cubic BaCd4As12 (Im-3, cubic) by a learned potential, quasi-harmonic to first order, on a structure that the potential relaxed and DFT didn't → thermal expansion along c at 300 K by a learned potential 12.6 10⁻⁶/K
orthorhombic Nd2Ni3As4 (C222, orthorhombic) by a learned potential, quasi-harmonic to first order, on a structure that the potential relaxed and DFT didn't → thermal expansion along c at 300 K by a learned potential 14.1 10⁻⁶/K
hexagonal Zr3Mo2Ge3B (P6_3/mcm, hexagonal) by a learned potential, quasi-harmonic to first order, on a structure that the potential relaxed and DFT didn't → thermal expansion along c at 300 K by a learned potential 7.8 10⁻⁶/K
hexagonal Zr5Ir3H (P6_3/mcm, hexagonal) by a learned potential, quasi-harmonic to first order, on a structure that the potential relaxed and DFT didn't → thermal expansion along c at 300 K by a learned potential 13.0 10⁻⁶/K
orthorhombic HoTcB2 (Pnma, orthorhombic) by a learned potential, quasi-harmonic to first order, on a structure that the potential relaxed and DFT didn't → thermal expansion along c at 300 K by a learned potential 5.8 10⁻⁶/K
Zr5Pb3P (P63/mcm) by a learned potential, quasi-harmonic to first order, on a structure that the potential relaxed and DFT didn't → thermal expansion along c at 300 K by a learned potential 12.4 10⁻⁶/K
NiP3 (Im-3) by a learned potential, quasi-harmonic to first order, on a structure that the potential relaxed and DFT didn't → thermal expansion along c at 300 K by a learned potential 7.1 10⁻⁶/K
cubic Rh3Sn7 (Im-3m, cubic) by a learned potential, quasi-harmonic to first order, on a structure that the potential relaxed and DFT didn't → thermal expansion along c at 300 K by a learned potential 11.8 10⁻⁶/K
LaRu2Si2 (I4/mmm) by a learned potential, quasi-harmonic to first order, on a structure that the potential relaxed and DFT didn't → thermal expansion along c at 300 K by a learned potential 12.2 10⁻⁶/K
orthorhombic Lu2ScPd3As3 (Amm2, orthorhombic) by a learned potential, quasi-harmonic to first order, on a structure that the potential relaxed and DFT didn't → thermal expansion along c at 300 K by a learned potential 16.1 10⁻⁶/K
cubic LaNiSi (P2_13, cubic) by a learned potential, quasi-harmonic to first order, on a structure that the potential relaxed and DFT didn't → thermal expansion along c at 300 K by a learned potential 9.0 10⁻⁶/K
orthorhombic Sc3P (Pnma, orthorhombic) by a learned potential, quasi-harmonic to first order, on a structure that the potential relaxed and DFT didn't → thermal expansion along c at 300 K by a learned potential 7.5 10⁻⁶/K
calcite-type FeBO3 by a learned potential, quasi-harmonic to first order, on a structure that the potential relaxed and DFT didn't → thermal expansion along c at 300 K by a learned potential 11.1 10⁻⁶/K [experiment: linear thermal expansion coefficient 8 10⁻⁶/K (powder, 295 to 903 K, high-temperature X-ray diffraction)]
hexagonal ScPdSn (P-62c, hexagonal) by a learned potential, quasi-harmonic to first order, on a structure that the potential relaxed and DFT didn't → thermal expansion along c at 300 K by a learned potential 6.4 10⁻⁶/K
cubic LuIr2In (Fm-3m, cubic) by a learned potential, quasi-harmonic to first order, on a structure that the potential relaxed and DFT didn't → thermal expansion along c at 300 K by a learned potential 8.5 10⁻⁶/K
tetragonal PrN2 (I4/mmm, tetragonal) by a learned potential, quasi-harmonic to first order, on a structure that the potential relaxed and DFT didn't → thermal expansion along c at 300 K by a learned potential 8.0 10⁻⁶/K